MoTe2 in P-6m2 | HSE (remark: doubtful: it includes the strain energy of another functional's geometry) | ΔHf -0.32 eV/atom; vs measured: MoTe2 (P21/m): formation enthalpy = -84 kJ/mol (powder, 298.15 K, quoted from O'Hare and Hope)
In₂O₅Zn₂ in R3m, #160 | DFT-LDA | ΔHf -1.65 eV/atom
Ag₂S₄TiZn in I-4, #82 | DFT-LDA (remark: doubtful: it includes the strain energy of another functional's geometry) | ΔHf -0.72 eV/atom
GaPtZr₄ in I422, #97 | PET-OMat-S (machine-learned potential) | ΔHf -0.59 eV/atom
ordered In₀.₂₅Ga₀.₅Al₀.₂₅Sb in P-42m, #111 | r2SCAN+D3(BJ) (remark: doubtful: it includes the strain energy of another functional's geometry) | ΔHf -0.21 eV/atom
Nb4TiMo3 in P4/mmm | HSE (remark: doubtful: it includes the strain energy of another functional's geometry) | ΔHf -0.07 eV/atom
Ba₂La₂O₂S₃ in C2/m, #12 | GGA-PBEsol (remark: doubtful: it relaxed to a cell whose proportions differ from the given one's by over 8%) | ΔHf -2.59 eV/atom
HfS₃SeSn in Cm, #8 | HSE06+D3(BJ) | ΔHf -1.20 eV/atom
CdMgSe₂Te₄Zn₄ in C222, #21 | r2SCAN+SOC | ΔHf -0.69 eV/atom
monoclinic N₃Na | PET-OMat-S (machine-learned potential) | ΔHf -0.20 eV/atom; vs measured: N3Na (R-3m): formation enthalpy = 5.19 kcal/mol (298 K)
S₃SeVW in P3m1, #156 | HSE06+D3(BJ) | ΔHf -0.98 eV/atom
Fe₂InMn in Fm-3m, #225 | RPA@PBEsol (remark: doubtful: it includes the strain energy of another functional's geometry) | ΔHf 0.23 eV/atom